chalcopyrite copper indium sulfide, (110) slab, 5.9 Å thick | PET-MAD-S 1.6+D3(BJ) (machine-learned potential) | γ_surf: 0.68 J/m^2
CuPt-ordered In2AsSb [R3m] | DFT-PBE | ΔEf: -0.18 eV/atom
silver indium sulfide [Pna2_1, no. 33], (010) slab, 12.3 Å thick | HSE06@PBE | calculated Eg^dir: 2.069 eV [observed: bulk AgInS2 (Pna21): band gap 1.94 eV (powder, diffuse reflectance)]
RuZnB4 [Pmm2, no. 25], neutral H_i center, pure-element reservoirs, 24-atom supercell | PET-OMat-S (machine-learned potential) | formation enthalpy: 0.64 eV
Ga2SeS [R3m, no. 160], isolated sheet, 3L | HSE06@PBE (remark: doubtful) | electron affinity: 4.18 eV
Hg4ZnSe5 [Cm, no. 8] | DFT-PBEsol | calculated energy separation between the highest filled and lowest empty states: 0.000 eV
HfTiN2 [Pmmn, no. 59], (010) slab, 6.6 Å thick | DFT-r2SCAN | electronic density of states near the Fermi level (within about 0.2 eV): 0.355 states/eV per atom
In2GaAlN4 [I-4], Hg substituting for Ga, 1 in 4 | PBEsol+D3(BJ) (remark: doubtful) | net μ_spin per cell: 0.332 μ_B | largest local magnetic moment (spin contribution): 0.053 μ_B
RbNaH2O2 [Pm, no. 6], P_O center (5-fold site), +1% biaxial strain in the (001) plane (indexed on the ordered cell), 1 in 12 | DFT-PBE | substitutional energy: 4.22 eV
RhGe [Pnma], (001) surface, 6.5 Å film | DFT-PBE | γ_surf: 1.43 J/m^2
cubic barium manganite, neutral O_i center, 40-atom supercell | r²SCAN0 | calculated largest gap near EF: 2.421 eV | calculated energy separation between the highest filled and lowest empty states: 2.421 eV | net μ_spin per cell: 0.000 μ_B | largest local magnetic moment (spin contribution): 2.599 μ_B
CoNi2Al2 [Imm2, no. 44], (010) slab, 7.0 Å thick | DFT-PBE | ⟨dNN⟩: 2.418 Å | slab thickness between the outermost nuclei: 5.486 Å | minimum distance between any two atoms: 2.364 Å
aluminum phosphide [R-3m, no. 166], (0001) slab, 6.6 Å thick | DFT-PBE | ⟨dNN⟩: 2.256 Å | slab thickness between the outermost nuclei: 5.409 Å | minimum distance between any two atoms: 2.256 Å
titanium orthosilicate [F-43m, no. 216], Al_Si center, substitution level 1/4 | DFT-PBEsol | substitutional energy: 2.55 eV
Nb4VSe8 [P6_3/mmc, no. 194], neutral vanadium on the Nb site (site 2 of 2), 26-atom supercell | DFT-PBEsol | electronic density of states near the Fermi level (within about 0.4 eV): 0.427 states/eV per atom | degree of spin polarisation around EF: 29.04 % | net μ_spin per cell: 3.328 μ_B | largest local magnetic moment (spin contribution): 1.565 μ_B
indium fluoride [R-3c, no. 167] | DFT-r2SCAN | unit-cell parameter a: 5.248 Å | lattice parameter c: 14.70 Å [observed: a = 5.419, c = 14.43 Å (VF3 type)]
HfPt3S3Se5 [Pm, no. 6] | DFT-HSE06 | calculated VBM–CBM gap: 0.88 eV
SnSi5 [I-4m2, no. 119] | PET-MAD-S 1.6 (machine-learned potential) | Hill-averaged shear modulus GH: 45.49 GPa | Young's modulus (Voigt–Reuss–Hill average): 114.0 GPa | elastic constant C11: 142.0 GPa | elastic constant C12: 33.44 GPa | elastic constant C13: 54.56 GPa | elastic constant C33: 123.4 GPa
HfScGaAl [Imma, no. 74] | DFT-PBE | average bond length from Hf to its 12 closest atoms: 2.991 Å
MoSSe [Imm2], sheet, 2 layers | PBE+D3(BJ) | electron affinity: 4.08 eV
LiAg3Cl4 [C2/m, no. 12] | DFT-PBE | electron band mass: 0.31 mₑ
AgBiSCl2 [Cmcm], (100) surface, 6.0 Å film | PBE0@PBE | calculated VBM–CBM gap: 3.69 eV
ZrNbCN [P4/mmm, no. 123] | DFT-PBE | V/N: 11.8 A^3/atom
NaInSe2 [R-3m], (11-20) surface, 7.9 Å film | DFT-PBEsol | electron affinity: 3.65 eV
In2Al2AsSb3 [Pm, no. 6], neutral V_Sb center (site 3 of 6), pure-element reservoirs, 32-atom supercell | DFT-r2SCAN | formation enthalpy: 3.10 eV
InGa2As3 [P3m1, no. 156], (11-20) slab, 4.2 Å thick | DFT-PBE | E_vac − E_VBM: 5.22 eV
Td-tungsten ditelluride | PBE+D3(BJ) | ΔEf: -0.09 eV/atom [observed: formation enthalpy -38 kJ/mol (single crystal, 298.15 K, fluorine combustion calorimetry)]
Hf3VO8 [Cm, no. 8] | SevenNet-0 (machine-learned potential) | bulk elastic modulus: 148 GPa
HfAl [P-6m2], (11-20) surface, 10.7 Å film | DFT-PBE | calculated VBM–CBM gap: 0.00 eV
Sn2Ge2S7Se [P3m1, no. 156] | PET-OMAD-S+D3(BJ) (machine-learned potential) | V/N: 19.8 A^3/atom
Zr4SiN3 [P2/m, no. 10] | revTPSS | electronic density of states near the Fermi level (within about 0.4 eV): 0.409 states/eV per atom
CdI2-type MgI2 [P-3m1], sheet, 3 layers | PBE+D3(BJ) | cleavage energy: 0.22 J/m^2